DFT results

compound  symmetry  case  functional  calculated band gap [eV]  experiment
Nb₃TaC₂S₄  -  two-dimensional (2D) nanosheet  rev-vdW-DF2  0.00  -
CdCl2-type CoCl₂  -  two-dimensional (2D) nanosheet, 1 layer  HSE  4.23  CoCl2 (R-3m): band gap = 3.9 eV (film, 1 layer, scanning tunnelling spectroscopy at low temperature)
PbFCl-type BaHCl (1 0 0) surface  -  10.9 Å film  HSE06@PBE  4.40  -
Sn₃MgO₄  I4mm, tetragonal  two-dimensional (2D) nanosheet, 2 layers  PBE0@PBE  2.83  -
Ti₄CN₃  R-3m, rhombohedral  -  GGA-PBE  0.00  -
InAg (11-20) surface  P3m1, trigonal  7.8 Å film  GGA-PBEsol  0.00  -
SrBr₂ (1 0 0) surface  Pnma, orthorhombic  17.3 Å film  HSE06@PBE  5.53  -
HfSnO4  Pmma  -  HSE06@PBE  4.53  -